First-principles data

1. Hf3TiSe8, sheet: GLLB-SC hole mass (harmonic mean over directions) 0.195 m_e
2. MnBiS2Cl [C2/m, No. 12], +3% biaxial strain in the (001) plane, other dimensions held: PBEsol hole mass (harmonic mean over directions) 0.574 m_e, largest spin moment on one atom 4.280 μB, energy relative to the unstrained cell 11.90 meV/atom, mean in-plane stress, positive in tension 2.992 GPa
3. ordered CdSn0.5Si0.5O3 [R3, No. 146]: PBEsol (remark: doubtful) hole mass (harmonic mean over directions) 2.401 m_e
4. K4PtPdC4 [P-3m1, No. 164]: PBEsol (remark: doubtful) hole mass (harmonic mean over directions) 0.599 m_e
5. ordered Zn0.5Cd0.5Sn2O3 [Cm, No. 8], +1.5% biaxial strain in the (010) plane, other dimensions held: PBE (remark: doubtful) hole mass (harmonic mean over directions) 1.990 m_e
6. Cd2In2O5 [P-3m1, No. 164]: PBE+D3(BJ) hole mass (harmonic mean over directions) 1.635 m_e
7. rutile ZnF2 [P42/mnm], +1.6% uniaxial strain along [100]: mBJ hole mass (harmonic mean over directions) 2.721 m_e
8. Hf4SSe7 [Cm], +2.4% biaxial strain in the (100) plane: LAK hole mass (harmonic mean over directions) 0.473 m_e
9. layered Li2MnO3, +1.6% uniaxial strain along [010], other dimensions held: PBE+U (remark: doubtful) hole mass (harmonic mean over directions) 1.980 m_e
10. Li4YTaO6 [C2, No. 5], +1.6% uniaxial strain along [100]: PBE hole mass (harmonic mean over directions) 1.699 m_e
11. β-trigermanium tetranitride [P63/m, No. 176]: PBEsol (remark: doubtful) hole mass (harmonic mean over directions) 5.657 m_e
12. γ-trisilicon tetranitride, +0.8% biaxial strain in the (110) plane: r2SCAN+D3(BJ) (remark: doubtful) hole mass (harmonic mean over directions) 0.748 m_e
13. BaSnHf2O6 [Pmm2, No. 25]: r2SCAN (remark: doubtful) hole mass (harmonic mean over directions) 2.095 m_e
14. 3R-moly disulfide: LDA hole mass (harmonic mean over directions) 0.649 m_e; vs experiment: MoS2 (2H, P63/mmc): hole mass = 0.8 m_e (in the basal plane, 20 K, ARPES)
15. Sc2Ge2Te5 [P-3m1]: rev-vdW-DF2 hole mass (harmonic mean over directions) 0.662 m_e
16. InAl3P2Sb2 [R3m]: r2SCAN hole mass (harmonic mean over directions) 0.249 m_e